Calculated properties

In the lab, Mg0.5Zn0.5O (alloy, P63mc) shows a band gap of 4.5 eV (film). Within GLLB-SC, ordered Mg0.5Zn0.5O (P3m1) (biaxially strained by +0.8% in the (0001) plane) is found to have a calculated band gap of 3.86 eV.